{"formula": "CoAl", "sg": "P-6m2", "xc": "GGA-PBEsol", "density of states within about 0.2 eV of the Fermi level [states/eV per atom]": 0.643, "mean Fermi velocity [10⁵ m/s]": 4.489, "spin polarisation near the Fermi level [%]": -14.21, "largest spin moment on one atom [μB]": 0.683}
{"formula": "FeCoPdNi", "sg": "Pmmm", "case": "+3% uniaxial strain along [010]", "xc": "BLYP", "density of states within about 0.2 eV of the Fermi level [states/eV per atom]": 0.736, "spin polarisation near the Fermi level [%]": -63.43, "largest spin moment on one atom [μB]": 2.907}
{"formula": "Co", "sg": "Fm-3m", "xc": "PW91", "density of states within about 0.2 eV of the Fermi level [states/eV per atom]": 1.182, "mean Fermi velocity [10⁵ m/s]": 3.729, "spin polarisation near the Fermi level [%]": -74.04, "largest spin moment on one atom [μB]": 1.698, "measured": "Co (cubic close-packed (fcc), nanocrystalline, Fm-3m): ordered moment 1.8 μB (film, 21.6 nm, for Co, 300 K, SQUID magnetometry)"}
{"formula": "MoCo2Si", "sg": "Fm-3m", "case": "on the lattice of CrCo2Si", "xc": "r²SCAN", "density of states within about 0.2 eV of the Fermi level [states/eV per atom]": 0.281, "mean Fermi velocity [10⁵ m/s]": 3.814, "spin polarisation near the Fermi level [%]": 70.94, "largest spin moment on one atom [μB]": 1.428}